When TiPtIn in P6_3/mmc is calculated with PET-MAD-S 1.6 (machine-learned potential), the elastic stiffness c44 is 22.22 GPa, the ν_H is 0.390, the polycrystalline longitudinal sound velocity is 4.086 km s⁻¹, the polycrystalline shear wave velocity is 1.735 km s⁻¹ and the θ_D^el is 225.8 K.

When Mo4CuGeC2 in P-6m2 (lattice parameters set to Mo4AuGeC2 values) is calculated with MACE-MPA-0 (machine-learned potential), the elastic stiffness c44 is 70.84 GPa, the ν_H is 0.310, the polycrystalline longitudinal sound velocity is 5.332 km s⁻¹, the polycrystalline shear wave velocity is 2.799 km s⁻¹ and the θ_D^el is 393.4 K.

When VAlO3 in P6_3/mmc is calculated with MACE-MPA-0 (machine-learned potential), the elastic stiffness c44 is 108.1 GPa, the ν_H is 0.308, the polycrystalline longitudinal sound velocity is 8.339 km s⁻¹, the polycrystalline shear wave velocity is 4.388 km s⁻¹ and the θ_D^el is 677.6 K.

When Cd2HgTe3 in P3m1 is calculated with PBEsol, the elastic stiffness c44 is 11.80 GPa, the ν_H is 0.352, the polycrystalline longitudinal sound velocity is 3.026 km s⁻¹, the polycrystalline shear wave velocity is 1.444 km s⁻¹ and the θ_D^el is 148.8 K.

We ran SevenNet-0 (machine-learned potential) on Ti5Fe4Ir in P4/mmm and found that its elastic stiffness c44 is 9.07 GPa, its ν_H is 0.440, its polycrystalline longitudinal sound velocity is 5.120 km s⁻¹, its polycrystalline shear wave velocity is 1.674 km s⁻¹ and its θ_D^el is 239.0 K.

We ran PET-OMat-S (machine-learned potential) on La2Pt5Si2 in P4/mmm (lattice parameters set to Y2Pt5Si2 values) and found that its elastic stiffness c44 is 80.11 GPa, its ν_H is 0.366, its polycrystalline longitudinal sound velocity is 4.401 km s⁻¹, its polycrystalline shear wave velocity is 2.020 km s⁻¹ and its θ_D^el is 261.6 K.

We ran Stillinger-Weber (force field) on Cd5Hg3S8 in P3m1 and found that its elastic stiffness c44 is 30.92 GPa, its ν_H is 0.272, its polycrystalline longitudinal sound velocity is 4.304 km s⁻¹, its polycrystalline shear wave velocity is 2.408 km s⁻¹ and its θ_D^el is 273.2 K.

When CuLi8 in I4/mmm is calculated with PET-OMat-S (machine-learned potential), the elastic stiffness c44 is 11.72 GPa, the ν_H is 0.313, the polycrystalline longitudinal sound velocity is 4.676 km s⁻¹, the polycrystalline shear wave velocity is 2.439 km s⁻¹ and the θ_D^el is 312.9 K.

We ran PET-OMat-S (machine-learned potential) on BaSrFe2O6 in P4/mmm and found that its elastic stiffness c44 is 86.03 GPa, its ν_H is 0.231, its polycrystalline longitudinal sound velocity is 6.268 km s⁻¹, its polycrystalline shear wave velocity is 3.708 km s⁻¹ and its θ_D^el is 527.3 K.

We ran PBEsol on AgAu3Ga4O8 in R-3m and found that its elastic stiffness c44 is 27.02 GPa, its ν_H is 0.346, its polycrystalline longitudinal sound velocity is 5.061 km s⁻¹, its polycrystalline shear wave velocity is 2.457 km s⁻¹ and its θ_D^el is 359.5 K.

When Zr2NiAu3 in P4mm is calculated with MACE-MPA-0 (machine-learned potential), the elastic stiffness c44 is 56.07 GPa and the ν_H is 0.387.

When TiMn2Mg in P4/mmm is calculated with MACE-MPA-0 (machine-learned potential), the elastic stiffness c44 is 67.70 GPa, the ν_H is 0.284, the polycrystalline longitudinal sound velocity is 5.345 km s⁻¹, the polycrystalline shear wave velocity is 2.935 km s⁻¹ and the θ_D^el is 395.3 K.

When Mn6C in P-31m is calculated with HSEsol, the elastic stiffness c44 is 200.9 GPa, the ν_H is 0.274, the polycrystalline longitudinal sound velocity is 8.444 km s⁻¹, the polycrystalline shear wave velocity is 4.713 km s⁻¹ and the θ_D^el is 741.7 K.

When Ag in Fm-3m is calculated with PBEsol, the elastic stiffness c44 is 53.24 GPa, the ν_H is 0.366, the polycrystalline longitudinal sound velocity is 3.916 km s⁻¹, the polycrystalline shear wave velocity is 1.800 km s⁻¹ and the θ_D^el is 236.6 K. As measured, it has a C44 of 46.1 GPa (single crystal), a Poisson's ratio of 0.37 (polycrystal, 295 K), a longitudinal speed of sound of 3.65 km/s (polycrystal, 295 K), a transverse speed of sound of 1590 m/s, or 1.59 km/s (from measured elastic properties) and a Debye temperature of 215 K (fcc, 298 K).

When TaNbPd3 in P4mm is calculated with PET-OMat-S (machine-learned potential), the elastic stiffness c44 is 85.82 GPa and the ν_H is 0.403.

When Pt2AgCu3 in P4/mmm is calculated with PET-OMat-S (machine-learned potential), the elastic stiffness c44 is 79.26 GPa, the ν_H is 0.348, the polycrystalline longitudinal sound velocity is 4.079 km s⁻¹, the polycrystalline shear wave velocity is 1.970 km s⁻¹ and the θ_D^el is 272.9 K.

We ran PET-MAD-S 1.6 (machine-learned potential) on Ba2Cd2AsSbF2 in P4mm (lattice parameters set to Ba2Zn2AsSbF2 values) and found that its elastic stiffness c44 is 39.85 GPa, its ν_H is 0.292, its polycrystalline longitudinal sound velocity is 3.971 km s⁻¹, its polycrystalline shear wave velocity is 2.153 km s⁻¹ and its θ_D^el is 252.3 K.

We ran MACE-MPA-0 (machine-learned potential) on Ta4CO2N in P4/mmm (remark: doubtful: it relaxed to a cell whose proportions differ from the given one's by over 8%) and found that its elastic stiffness c44 is 54.51 GPa, its ν_H is 0.377, its polycrystalline longitudinal sound velocity is 5.725 km s⁻¹, its polycrystalline shear wave velocity is 2.542 km s⁻¹ and its θ_D^el is 380.8 K.

When LiInGeSe4 in I-4 is calculated with PET-OMat-S (machine-learned potential), the elastic stiffness c44 is 20.77 GPa, the ν_H is 0.237, the polycrystalline longitudinal sound velocity is 2.933 km s⁻¹, the polycrystalline shear wave velocity is 1.723 km s⁻¹ and the θ_D^el is 189.5 K.

We ran MACE-MPA-0+D3(BJ) (machine-learned potential) on HgIn4As4S in R3m and found that its elastic stiffness c44 is 15.98 GPa, its ν_H is 0.351, its polycrystalline longitudinal sound velocity is 3.704 km s⁻¹, its polycrystalline shear wave velocity is 1.773 km s⁻¹ and its θ_D^el is 194.6 K.

When HfZrNi4 in P-3m1 is calculated with MACE-MPA-0 (machine-learned potential), the elastic stiffness c44 is 47.97 GPa, the ν_H is 0.332, the polycrystalline longitudinal sound velocity is 4.978 km s⁻¹, the polycrystalline shear wave velocity is 2.498 km s⁻¹ and the θ_D^el is 347.1 K.

When W2Cu5Pt7Au2 in I-42m is calculated with EAM (force field), the elastic stiffness c44 is 86.85 GPa, the ν_H is 0.383, the polycrystalline longitudinal sound velocity is 4.017 km s⁻¹, the polycrystalline shear wave velocity is 1.748 km s⁻¹ and the θ_D^el is 242.0 K.

When Ge7S5SeTe in R3m is calculated with MACE-MPA-0 (machine-learned potential), the elastic stiffness c44 is 21.36 GPa, the ν_H is 0.307, the polycrystalline longitudinal sound velocity is 3.513 km s⁻¹, the polycrystalline shear wave velocity is 1.853 km s⁻¹ and the θ_D^el is 218.3 K.

We ran MACE-MPA-0 (machine-learned potential) on Zr5Ni4Al in P4/m and found that its elastic stiffness c44 is 43.18 GPa, its ν_H is 0.395, its polycrystalline longitudinal sound velocity is 4.716 km s⁻¹, its polycrystalline shear wave velocity is 1.966 km s⁻¹ and its θ_D^el is 256.5 K.